Computed values

1. Al₃NAs₂ (space group P3m1): PBEsol (remark: without LO-TO splitting) maximum zone-center phonon frequency (no LO-TO splitting) 660 1/cm
2. L10 NiFe (space group P4/mmm): EAM (force field) V/N 10.3 Å³/atom; vs lab value: volume = 11.49 Å³/atom (diffraction)
3. dicalcium stannate (space group Pbam), under 6 GPa: LDA V/N 12.1 Å³/atom; vs lab value: Ca2SnO4 (Pbam) at ambient pressure: volume = 13.02 Å³/atom (diffraction)
4. Al₂BP₂As (space group I-4m2): PET-OMat-S (machine-learned potential) (remark: without LO-TO splitting) maximum zone-center phonon frequency (no LO-TO splitting) 629 1/cm
5. SrPd₂In (space group P6₃/mmc), +1% uniaxial strain parallel to [11-20]: HSE06 computed bandgap energy 0.00 eV
6. Pd₆Au₂Zn₃Cd (space group I4mm): PBEsol E_form -0.40 eV/atom
7. TaIrGe (space group F-43m): mTASK mh* (harmonic average over directions) 0.607 m_e
8. Mg₅GaSn (space group P4/mmm): HSE06 E_form -0.13 eV/atom
9. TaZr₂S₆ (space group P-3m1), lattice fixed to that of TaZr₂Se₆: rVV10 electronic density of states near the Fermi level (within about 0.2 eV) 0.372 states/eV per atom
10. ZrNbW₄ (space group F-43m): OFR2 computed bandgap energy 0.00 eV
11. MgRuCuSn (space group F-43m): PBEsol room-temperature resistivity 17.2 μΩ cm
12. Nb₂Pt (space group I4/mcm): rMS-RPBEl electronic density of states near the Fermi level (within about 0.2 eV) 0.868 states/eV per atom
13. As₂SSe₂ (space group R-3m): rVV10 (remark: doubtful: the gap is so narrow that the bands may be inverted) CBM effective mass 0.11 m_e
14. FrLuSe₂ (space group R-3m), (10-10) in-plane biaxial strain of +1.6%: PBEsol low-frequency dielectric constant 14.6
15. PbAl₂ZrO₆ (space group P-3m1): PBEsol (remark: doubtful) low-frequency dielectric constant 23.1
16. Y4S4TeSe (space group C2/m): PET-MAD-S 1.6 (machine-learned potential) E_form -2.28 eV/atom